First-principles data

Crystal  Symmetry  Case  Method  Remark  Ionization energy [eV]  experimental value
YAl3N4  P3m1  (11-20) surface, 4.9 Å film  GGA-PBEsol  -  4.26  -
GeSi2N4  P2_1/m  (010) facet, 4.5 Å film  HSE06@PBE  -  6.78  -
anosovite-type Ta3N5  -  (001) facet, 10.2 Å film  LDA  -  4.82  Ta3N5 (orthorhombic, Cmcm): ionisation energy = 6.2 eV (nanostructure, UPS)
β-Ga2O3  C2/m  (100) surface, 11.9 Å film  GGA-PBEsol  -  7.07  -
cubic ZrOS  -  (001) facet, 5.6 Å film  HSE06@PBE  -  6.01  -
indium gallium selenide (InGaSe2)  Pmn2_1  atomically thin sheet, 2 layers  PBE+D3(BJ)  -  5.55  -
ZnGeN2  R3m  (11-20) facet, 6.4 Å film  GGA-PBE  -  5.60  -
tin zinc selenide (SnZnSe2)  R3m  atomically thin sheet, 2 layers  LDA  doubtful  6.31  -
Ge2AsP  Cm  atomically thin sheet, 2 layers  PBE0@PBE  doubtful  5.39  -
zinc-blende AlN  -  (110) facet, 7.7 Å film  PBEsol+D3(BJ)  -  5.53  AlN (P63mc): ionisation energy = 9.5 eV (air-exposed epitaxial film, unchanged after sputter and anneal, synchrotron ARUPS)
NaSi2N3  Cmc2_1  (110) facet, 9.5 Å film  HSE06@PBE  -  5.37  -
CdTeMoO6  P-42_1m  atomically thin sheet, 1 layer  r2SCAN+D3(BJ)  -  8.31  -
indium gallium arsenide (InGa2As3)  Imm2  (100) facet, 4.1 Å film  r2SCAN+D3(BJ)-ATM  -  5.39  -
indium iodide (InI)  Cmcm  (001) facet, 11.7 Å film  GGA-PBE  -  5.26  -
LiBiCl2Br2  Cmmm  sheet, 1 layer  PBE0@PBE  -  7.66  -
scandium indium nitride (ScInN2)  R-3m  (11-20) facet, 6.5 Å film  r²SCAN  -  4.36  -
strontium zirconium titanium oxide (Sr2ZrTiO6)  I4/m  (100) facet, 8.3 Å film  LDA+U  -  6.11  -
Tl2As2TiS6  P-3  (10-10) surface, 5.7 Å film  PW91  -  4.82  -
chalcopyrite CuInSe2  I-42d  (110) surface, 8.2 Å film  HSE  -  5.67  CuInSe2 (I-42d): ionisation energy = 5.65 eV (single crystal, (011) face, photoelectron spectroscopy)
wurtzite BN  -  (10-10) facet, 6.6 Å film  GGA-PBE  -  5.80  -
Sc2Ge2S5  P-3m1  atomically thin sheet, 1 layer  HSE03  -  6.22  -
ScSbSTe2  -  atomically thin sheet  GGA-PBE  doubtful  4.46  -
GeSiO4  C222_1  (110) facet, 14.9 Å film  r²SCAN  -  8.61  -
MoSTe  Cm  sheet, 1 layer  HSE06@PBE  doubtful  5.03  -
Sn2Pt2S7Se  Cm  atomically thin sheet, 1 layer  HSE06@PBE  doubtful  6.88  -
InGaTe2  P63mc  sheet, 3 layers  optB86b-vdW  doubtful  4.88  -
Ti2CO2  I-4m2  atomically thin sheet, 1 layer  optB88-vdW  -  7.12  -
HfSSe  P3m1  atomically thin sheet, 3 layers  GGA-PBE  doubtful  5.80  -
magnesium platinum oxide (Mg2Pt3O8)  R-3m  (0001) facet, 14.5 Å film  GGA-PBEsol  -  6.70  -
Ge2SSe  Pmc2_1  atomically thin sheet, 1 layer  SCAN  -  4.79  Ge2SSe (alloy, Pnma): ionisation energy = 5.6 eV (XPS)
Ga2Al2P3Cl3  -  (100)-oriented film, about 10 Å thick (on the ordered crystal's own axes), with Sb for the outermost P  GGA-PBE  -  5.05  -
Cu2InAlO4  R-3m  (11-20) surface, 6.1 Å film  RPBE+D3  -  4.39  -